GaAl2N3 in Cm, neutral Ga vacancy (site 2 of 2), 24-atom cell
functional: r2SCAN+D3(BJ)
computed widest gap near the Fermi level: 1.659 eV
computed gap between filled and empty levels: 0.081 eV
observed: GaAl2N3 (alloy, P63mc): band gap = 4.87 eV (film, optical transmittance and reflectance)

ordered Cd$_{0.5}$Zn$_{0.5}$S$_{0.5}$Se$_{0.5}$ in P3m1, no. 156, substitutional phosphorus impurity at the selenium site (next to 1 Cd and 3 Zn), 1 in every 8 substituted
functional: PBE+D3(BJ)
computed widest gap near the Fermi level: 1.032 eV
computed gap between filled and empty levels: 0.000 eV
observed: Cd0.5Zn0.5S0.5Se0.5 (wurtzite, P63mc): band gap = 2.45 eV (film, 300 K, optical transmission)

In2GaAlN4 in I-4, neutral Al-on-In antisite (site 2 of 2), 32-atom cell
functional: mBJ
computed widest gap near the Fermi level: 2.103 eV
computed gap between filled and empty levels: 2.103 eV

Sc$_2$Te$_3$ in R-3m, no. 166, neutral vacancy on the tellurium sublattice (3-fold site), 35-atom supercell
functional: DFT-LDA
computed widest gap near the Fermi level: 0.319 eV
computed gap between filled and empty levels: 0.000 eV

antifluorite Mg$_2$Ge, neutral vacancy on the magnesium sublattice, 24-atom supercell
functional: PBE0
remark: doubtful: the moment doesn't fit the electron count, so bands are partly filled on this k-mesh
computed widest gap near the Fermi level: 0.439 eV
computed gap between filled and empty levels: 0.000 eV
net spin moment of the cell: 0.750 μB
largest spin moment on one atom: 0.090 μB
observed: undoped Mg2Ge (Fm-3m): band gap = 0.57 eV (optical indirect gap)

LiBC in P6$_3$/mmc, no. 194, substitutional silver impurity at the lithium site, 1 in every 18 substituted
functional: DFT (PBEsol)
computed widest gap near the Fermi level: 0.760 eV
computed gap between filled and empty levels: 0.760 eV

ZnSe in P6$_4$22, no. 181
functional: r2SCAN0
computed widest gap near the Fermi level: 2.632 eV
computed gap between filled and empty levels: 2.632 eV
observed: ZnSe (sphalerite, F-43m): band gap = 2.58 eV (at Γ)

SnBi$_2$Te$_4$, substitutional iodine impurity at the tellurium site (6-fold site) in a sheet, I doping level: 6.25%
functional: WC
computed widest gap near the Fermi level: 0.727 eV
computed gap between filled and empty levels: 0.000 eV

Sn3SSe5 in P3m1
functional: hybrid DFT (HSE06)
computed widest gap near the Fermi level: 1.181 eV
computed gap between filled and empty levels: 1.181 eV
observed: Sn3SSe5 (alloy, P-3m1): optical gap = 1.41 eV (300 K, piezoreflectance)

GaS, substitutional lead impurity at the gallium site in a sheet, 1 in every 18 substituted
functional: PBE+D3(BJ)
remark: doubtful: the moment doesn't fit the electron count, so bands are partly filled on this k-mesh
computed widest gap near the Fermi level: 1.437 eV
computed gap between filled and empty levels: 0.000 eV

InGa2N3 in I-4m2, neutral Ga vacancy, under +2% of biaxial strain in the (001) plane (on the ordered crystal's own axes), 30-atom cell
functional: HSE06@PBE
remark: doubtful
computed widest gap near the Fermi level: 0.485 eV

PtPdSe$_2$S$_2$ in P-1, no. 2, neutral antisite sulfur on the selenium sublattice (next to 2 Pd and 1 Se), 24-atom supercell
functional: PBE0@PBE
remark: doubtful: the k-points may have missed a band edge, or a crossing of bands
computed widest gap near the Fermi level: 1.626 eV
computed gap between filled and empty levels: 1.626 eV

ordered GaP$_{0.8}$As$_{0.2}$ in Cm, no. 8, neutral antisite arsenic on the phosphorus sublattice (site 3 of 4), 30-atom supercell
functional: PBE0@PBE
computed widest gap near the Fermi level: 2.768 eV
computed gap between filled and empty levels: 2.768 eV
observed: undoped GaP0.8As0.2 (alloy, F-43m): band gap = 2.06 eV (polycrystal, indirect, photovoltaic and luminescence)

Hf3ZrO8 in Amm2, neutral O vacancy (site 6 of 6), 24-atom cell
functional: hybrid DFT (HSE06)
computed widest gap near the Fermi level: 3.424 eV
computed gap between filled and empty levels: 2.227 eV

Y3ScO6 in R3, Ba substituting for Y (site 1 of 3), 1 in 9
functional: hybrid DFT (HSE06)
computed widest gap near the Fermi level: 5.139 eV
computed gap between filled and empty levels: 0.354 eV
net spin moment of the cell: 1 μB
largest spin moment on one atom: 0.245 μB

SiO$_2$ in C2, no. 5, neutral vacancy on the silicon sublattice (site 1 of 3), 24-atom supercell
functional: PBE0@PBE
computed widest gap near the Fermi level: 3.445 eV
computed gap between filled and empty levels: 2.893 eV
net spin moment of the cell: 4 μB
largest spin moment on one atom: 0.599 μB
observed: undoped SiO2 (phase not stated): band gap = 9.0 eV (300 K)

ordered AlP$_{0.5}$As$_{0.5}$ in R3m, no. 160, neutral antisite aluminum on the phosphorus sublattice (site 2 of 2), 32-atom supercell
functional: PBE+D3(BJ)
remark: doubtful: the moment doesn't fit the electron count, so bands are partly filled on this k-mesh
computed widest gap near the Fermi level: 0.229 eV
computed gap between filled and empty levels: 0.000 eV

ordered Hf$_{0.5}$Zr$_{0.5}$O$_2$ in P-4m2, no. 115, neutral vacancy on the hafnium sublattice, 24-atom supercell
functional: DFT (PBE)
computed widest gap near the Fermi level: 2.916 eV
computed gap between filled and empty levels: 0.373 eV

GeSi$_2$N$_4$ in Pm, no. 6, substitutional oxygen impurity at the nitrogen site (site 5 of 8), 1 in every 16 substituted
functional: DFT (PBEsol)
computed widest gap near the Fermi level: 2.348 eV
computed gap between filled and empty levels: 0.000 eV

K$_3$NbO$_8$ in I-42m, no. 121, neutral vacancy on the oxygen sublattice (5-fold site), 24-atom supercell
functional: HSEsol
computed widest gap near the Fermi level: 4.412 eV
computed gap between filled and empty levels: 4.412 eV

ordered CuIn$_{0.5}$Al$_{0.5}$O$_2$ in C2/m, no. 12
functional: PBE+D3(BJ)
computed widest gap near the Fermi level: 0.850 eV
computed gap between filled and empty levels: 0.850 eV

ordered Hf$_{0.25}$Zr$_{0.5}$Ti$_{0.25}$O$_2$ in Cmm2, no. 35
functional: hybrid DFT (HSE06)
computed widest gap near the Fermi level: 4.119 eV
computed gap between filled and empty levels: 4.119 eV

zinc-blende AlP in F-43m, no. 216, substitutional mercury impurity at the aluminum site, 1 in every 27 substituted
functional: DFT (PBE)
computed widest gap near the Fermi level: 1.401 eV
computed gap between filled and empty levels: 0.000 eV
observed: undoped AlP (F-43m): band gap = 2.45 eV (300 K, indirect absorption edge)

PbSb$_2$O$_3$S$_3$ in Cm, no. 8, neutral vacancy on the antimony sublattice, 27-atom supercell
functional: HSE06@PBE
remark: doubtful
computed widest gap near the Fermi level: 1.107 eV

WO$_3$ in P4/nmm, no. 129, neutral vacancy on the tungsten sublattice, 32-atom supercell
functional: hybrid DFT (HSE06)
computed widest gap near the Fermi level: 0.495 eV
computed gap between filled and empty levels: 0.000 eV
net spin moment of the cell: 6 μB
largest spin moment on one atom: 2.155 μB
observed: WO3 (P21/c): band gap = 2.7 eV (n-type)

Cd2Zn4Se3Te3 in P3m1, neutral Te vacancy (site 1 of 3), 36-atom cell
functional: WC
computed widest gap near the Fermi level: 0.614 eV
computed gap between filled and empty levels: 0.614 eV

GeBi$_3$SbTe$_7$ in P3m1, no. 156, neutral vacancy on the tellurium sublattice (site 3 of 7), 36-atom supercell
functional: DFT (PBEsol)
computed widest gap near the Fermi level: 0.278 eV
computed gap between filled and empty levels: 0.278 eV

ordered Mg$_{0.5}$Cd$_{0.5}$S$_{0.5}$Se$_{0.5}$ in P3m1, no. 156, neutral vacancy on the magnesium sublattice, 36-atom supercell
functional: DFT (r2SCAN)
computed widest gap near the Fermi level: 2.139 eV
computed gap between filled and empty levels: 0.000 eV

ordered In$_{0.5}$GaAl$_{0.5}$O$_3$ in R3, no. 146
functional: DFT-LDA
computed widest gap near the Fermi level: 2.256 eV
computed gap between filled and empty levels: 2.256 eV

akimotoite (MgSiO$_3$) in R-3, no. 148, substitutional bismuth impurity at the magnesium site, 1 in every 8 substituted
functional: DFT (PBEsol)
computed widest gap near the Fermi level: 3.374 eV
computed gap between filled and empty levels: 0.615 eV
observed: undoped MgSiO3 (enstatite, Pbca): band gap = 8.8 eV (300 K, normal-incidence specular reflectance)

ordered W$_{0.75}$Mo$_{0.25}$S$_{1.25}$Se$_{0.75}$ in P3m1, no. 156
functional: GFN1-xTB (tight binding)
computed widest gap near the Fermi level: 0.936 eV
computed gap between filled and empty levels: 0.936 eV

ordered Mg$_{0.25}$Zn$_{0.75}$O in I222, no. 23, substitutional nitrogen impurity at the oxygen site, (100)-oriented, in-plane biaxial strain of -1.5%, 1 of 16 sites doped
functional: HSEsol
remark: doubtful
computed widest gap near the Fermi level: 1.428 eV
observed: Mg0.25Zn0.75O (alloy, wurtzite, P63mc): band gap = 3.8 eV (film, 300 K, optical absorption)